Computed values

crystal	symmetry	functional	remark	result	experiment
Ag4V2O7	Pbca	revPBE	it relaxed far from the starting structure	calculated band gap 1.88 eV	-
rock-salt LiI	-	r²SCAN+rVV10	-	E_form -1.36 eV atom⁻¹	formation enthalpy = -271 kJ/mol (cubic)
K3SbS4	Cmc21	HSEsol	the highest of several in any direction	LO phonon frequency at Γ 404 1/cm	-
ZrSiS	P4/nmm	r²SCAN+D3	-	volume per atom 16.8 Å^3/atom	volume = 16.95 Å³/atom (diffraction)
ordered GaSn0.5Ge0.5S3	Fdd2	optB88-vdW	-	unit-cell edge length a 7.268 Å; b-axis lattice constant 45.546 Å; lattice parameter c 11.687 Å	a = 7.229, b = 45.366, c = 11.607 Å (298 K, diffraction, on the paper's own axes)
cubic GaSb	-	r²SCAN+rVV10	without LO-TO splitting	highest Γ-point phonon frequency 227 1/cm	highest zone-centre phonon = 226 cm⁻¹ (by Raman scattering, on a bulk sample)
akimotoite (MgSiO3)	-	optB88-vdW	-	c33 349 GPa; c44 99.9 GPa; c66 144 GPa	C33 = 368 GPa (single crystal, Brillouin spectroscopy at room conditions), C44 = 104 GPa (single crystal, Brillouin spectroscopy at room conditions), C66 = 152 GPa (ilmenite, single crystal)
pyrite-type SiP2	Pa-3	PBE0	-	unit-cell edge length a 5.689 Å	a = 5.707 Å (298 K, diffraction)
ZnTa2O6	P42/mnm	BLYP	-	volume per atom 12.1 Å^3/atom	ZnTa2O6 (Pbcn): volume = 11.32 Å³/atom (diffraction)
CuSe3Br	Pmna	r²SCAN+D3	-	E_form -0.17 eV atom⁻¹	-
Cs2CdGe3Se8	P212121	revPBE+D3	-	E_form -0.60 eV atom⁻¹	-
NiSO4·H2O	C2/c	DFT (PBE)	-	orientation-averaged shear modulus G 33.0 GPa; isotropic Young's modulus 83.9 GPa; isotropic Poisson ratio ν 0.269; c11 146 GPa; c12 61.7 GPa; c13 34.5 GPa	-
Tl6SI4	P4/mnc	DFT (PBE)	-	volume per atom 41.4 Å^3/atom	volume = 36.69 Å³/atom (293 K, diffraction)
Li	Im-3m	BEEF-vdW	-	volume per atom 19.7 Å^3/atom	volume = 21.61 Å³/atom (293 K, diffraction)
corundum-type Mg4Ta2O9	-	HSE06 hybrid DFT	-	E_form -2.93 eV atom⁻¹	-
cubic Rb2TeI6	-	HSE06+D3	-	calculated minimum direct band gap 2.08 eV	-
eta-AuSn4	Ccce	r2SCAN meta-GGA	-	volume per atom 25.5 Å^3/atom	AuSn4 (Aea2): volume = 24.84 Å³/atom (diffraction)
ScAlO3 perovskite	Pnma	LAK	-	unit-cell edge length a 5.246 Å; b-axis lattice constant 7.249 Å; lattice parameter c 4.955 Å	a = 5.231, b = 7.2, c = 4.936 Å (293 K, diffraction, on the paper's own axes)
Cu2ZnGeSe4	I-4	vdW-DF3-opt2	-	volume per atom 22.1 Å^3/atom	Cu2ZnGeSe4 (I-42m): volume = 21.73 Å³/atom (diffraction)
RbAuI3	C2/m	r²SCAN+D4	-	unit-cell edge length a 13.421 Å; b-axis lattice constant 7.948 Å; lattice parameter c 8.703 Å; lattice parameter β 118.43 deg	a = 13.447, b = 7.873, c = 8.767 Å (single crystal, 200 K, single-crystal X-ray diffraction, on the paper's own axes)
BaHo2CuO5	Pnma	DFT-LDA	-	ε_∞ 8.74	-
γ'-MoC	P63/mmc	BLYP	-	compression modulus 300 GPa	-
tetragonal Ru2Ge3	-	vdW-DF3-opt2	-	unit-cell edge length a 5.749 Å; lattice parameter c 9.309 Å	a = 5.709 Å (tetragonal Ru2Si3 type, x-ray diffraction)
rock-salt SnTe	Fm-3m	rev-vdW-DF2	-	E_form -0.31 eV atom⁻¹	formation enthalpy = -61.2 kJ/mol (NaCl structure (B1), 298 K)